Simulation summary

| formula | symmetry | case | method | mean atomic volume [Å³ per atom] | lab value |
|---|---|---|---|---|---|
| Hf2PbBaO6 | Pmm2 | - | r2SCAN meta-GGA | 14.3 | - |
| Pb2TiCaO6 | P4mm | +0.75% isotropic strain within the (001) plane | r2SCAN meta-GGA | 14.0 | - |
| Si3As4 | P-43m | uniaxial [111] strain of -4.5% | DFT (PBEsol) | 20.7 | - |
| AuNi4Ti | F-43m | P = 2.5 GPa | r2SCAN meta-GGA | 12.1 | - |
| TaCs2OI5 | I4mm | - | DFT (PBEsol) | 40.6 | - |
| Ru2Sr3Se7 | I4/mmm | - | PET-OMat-S (machine-learned potential) | 25.1 | - |
| CTi2 | P-3m1 | - | GFN1-xTB (tight binding) | 12.7 | - |
| Ta2W3Nb2 | R-3m | - | DFT (PBEsol) | 16.6 | - |
| Si2C3 | Imma | +2.4% isotropic strain within the (010) plane | r²SCAN+D3(BJ) | 11.4 | - |
| C4Cl3CoO4Ge | R3 | - | DFT-LDA | 17.3 | - |
| Al5Rh2Ta | I4/mmm | P = 6 GPa | optB86b-vdW | 14.3 | - |
| Cu3V | P6_3/mmc | - | DFT (PBEsol) | 12.1 | - |
| ordered Mo0.5W0.5Ge2 | F222 | - | DFT (PBEsol) | 14.9 | - |
| HfZr4SiN2 | P-6m2 | - | DFT-LDA | 15.9 | - |
| CO2 | Pnma | - | rev-vdW-DF2 | 14.3 | CO2 (Pa-3): volume 14.82 Å³/atom (150 K, diffraction) |
| ZnRhF6 | P-3 | - | r2SCAN meta-GGA | 12.0 | - |
| Ni2PdRhGe2 | P4mm | - | MACE-MPA-0 (machine-learned potential) | 13.6 | - |
| Bi2SbSe4 | Imma | - | r2SCAN meta-GGA | 29.6 | - |
| Sc2Zr2Se3S3 | Pm | - | HSE06 hybrid DFT | 23.0 | - |
| VS2 | Fd-3m | - | MACE-MPA-0 (machine-learned potential) | 17.6 | - |
| ZnTe | P6_3mc | - | PET-OMat-S (machine-learned potential) | 29.6 | ZnTe (F-43m): volume 28.22 Å³/atom (diffraction) |
| NiCo2Nb3Si3 | P3m1 | - | r2SCAN meta-GGA | 15.1 | - |
| TiLi2Br6 | P-31m | - | PET-OMAD-S+D3(BJ) (machine-learned potential) | 22.9 | - |
| Al5GaN5Sb | P3m1 | +1.5% isotropic strain within the (0001) plane | rev-vdW-DF2 | 13.5 | - |
| Sr2TaNO3 | Immm | +3% biaxial strain in the (001) plane | r2SCAN meta-GGA | 15.4 | - |
| Al5NiCo2 | I4mm | uniaxial [100] strain of +2.4% | DFT (PBEsol) | 12.4 | - |
| BiInAgNi3 | P-6m2 | - | PET-OMat-S (machine-learned potential) | 16.7 | - |
| HfSn3O8 | C222 | - | SevenNet-l3i5+D3(BJ) (machine-learned potential) | 14.0 | - |
| Sn2Zn2SrCa | P-3m1 | - | DFT (PBEsol) | 25.1 | - |
| AuNaO2 | Cmcm | - | DFT (PBEsol) | 14.9 | - |
| Ni5Li | R32 | - | MACE-MPA-0 (machine-learned potential) | 10.9 | - |
| ordered MoS0.5Se1.5 | P-1 | - | rev-vdW-DF2 | 20.4 | - |